Computed values

- CH<sub>3</sub>F<sub>2</sub>NOS [#2], at 0.5 GPa: rev-vdW-DF2 electron effective mass 1.02 m₀
- CeZnCd [#189]: MACE-MPA-0 (machine-learned potential) C44 39.60 GPa, ν (Hill average) 0.266, polycrystalline longitudinal elastic wave velocity v<sub>l</sub> 3.377 km/s, aggregate shear-wave velocity V<sub>S</sub> 1.908 km/s, elastic Debye temperature θ<sub>D</sub> 220.4 K
- CuCNS [#186], -4.5% uniaxial strain along [11-20], other dimensions held: GGA-PBEsol electron effective mass 0.73 m₀
- alpha-PbO2-type GeO<sub>2</sub>, -1% biaxial strain in the (010) plane: SevenNet-0 (machine-learned potential) volume per atom 9.4 Å³/atom [experimental value: unstrained GeO2 (P42/mnm): volume = 9.26 Å³/atom (diffraction)]
- Cs<sub>2</sub>KRhCl<sub>6</sub> [#225]: AM05 orientationally averaged effective hole mass (harmonic average) 3.882 m₀
- L12 NbCo<sub>3</sub>, +1.6% uniaxial strain along [001], other dimensions held: LDA+SOC calculated energy band gap 0.00 eV
- NiO2F [C2221]: HSE03+SOC density of states within about 0.2 eV of the Fermi energy 0.440 states/eV per atom
- CsLaS<sub>2</sub> [#166], +1.6% biaxial strain in the (11-20) plane, other dimensions held: GGA-PBEsol (remark: without LO-TO splitting) highest phonon wavenumber at q = 0 (without LO–TO splitting) 231 1/cm
- Hf<sub>2</sub>N<sub>2</sub>O [#12]: r²SCAN density 11.36 g/cm³, avg. NN distance r<sub>NN</sub> 2.114 Å, lattice parameter a 13.59 Å, unit-cell parameter b 3.239 Å, unit-cell parameter c 8.124 Å, lattice parameter β (conventional cell) 100.4 degrees
- HfZrTiSiS<sub>8</sub> [#82]: AM05 calculated smallest valence-to-conduction band gap at the same k-point 0.582 eV
- K<sub>2</sub>BaIrO<sub>4</sub> [#119]: r²SCAN largest atomic spin magnetic moment 1.669 μB
- Ra<sub>2</sub>Sr<sub>2</sub>SiGe [#115]: GGA-PBEsol isotropic shear modulus μ (Hill approximation) 10.66 GPa, Hill Young's modulus E<sub>H</sub> 27.71 GPa, C11 36.62 GPa, C12 22.61 GPa, C13 9.89 GPa, C33 49.83 GPa
- paramontroseite VO<sub>2</sub>, -2.4% biaxial strain in the (010) plane, other dimensions held: GGA-PBEsol density of states within about 0.4 eV of the Fermi energy 0.501 states/eV per atom, spin polarization near the Fermi level 81.56 %, largest atomic spin magnetic moment 0.759 μB, energy difference ΔE with respect to the unstrained lattice 7.010 meV atom⁻¹, mean in-plane normal stress in the tension-positive convention -4.778 GPa
- FePt<sub>2</sub>Zn [#123], +2.4% biaxial strain in the (001) plane, other dimensions held: GGA-PBEsol avg. NN distance r<sub>NN</sub> 2.678 Å, shortest Zn–neighbor distance in the first coordination shell 2.706 Å, longest Zn bond length in the first coordination shell 2.835 Å
- Ba<sub>2</sub>CaTaO<sub>6</sub> [#12], +0.5% biaxial strain in the (001) plane: MACE-MPA-0 (machine-learned potential) energy difference ΔE with respect to the unstrained lattice 0.383 meV atom⁻¹, mean in-plane normal stress in the tension-positive convention 0.767 GPa
- BeCuGaSe<sub>3</sub> [#9], +1% biaxial strain in the (001) plane: HSE volume per atom 20.6 Å³/atom
- WMo<sub>3</sub>S<sub>6</sub>Se<sub>2</sub> [#44], at 0.5 GPa: rev-vdW-DF2 (remark: doubtful) electron effective mass 0.68 m₀
- Be<sub>2</sub>Si<sub>2</sub>BiAs<sub>3</sub> [#5]: PBEsol+D3(BJ) median energy of optical transitions 3.731 eV
- BaAuSn<sub>3</sub> [#107], -3% biaxial strain in the (001) plane, other dimensions held: GGA-PBEsol density of states within about 0.2 eV of the Fermi energy 0.211 states/eV per atom, energy difference ΔE with respect to the unstrained lattice 22.27 meV atom⁻¹, mean in-plane normal stress in the tension-positive convention -4.582 GPa
- NiAu2 [Cmmm], Amm2 order: MACE-MPA-0 (machine-learned potential) energy relative to the ordered I4/mmm structure 44.44 meV atom⁻¹
- InTlF6 [R-3]: DFT-LDA (remark: doubtful: it relaxed to a cell whose proportions differ from the given one's by over 8%) volume per atom 13.7 Å³/atom
- CrZn<sub>3</sub>Se<sub>4</sub> [#215], no spin: GGA-PBEsol lattice parameter a 5.569 Å, density 5.421 g/cm³, avg. NN distance r<sub>NN</sub> 2.448 Å
- BaAu<sub>2</sub>As<sub>2</sub> [#11]: r²SCAN-L (remark: doubtful: it includes the strain energy of another functional's geometry) E<sub>f</sub> -0.57 eV per atom
- Al2Ga3As5 [Imm2]: evGW0@r²SCAN (remark: doubtful: differences from other cells or methods may come from unequal k-meshes, smearings or other settings) calculated energy band gap 1.71 eV [experimental value: Al0.40Ga0.60As (alloy, F-43m): band gap = 1.92 eV (film, 296 K, band-edge photoluminescence peak energy, composition by AES)]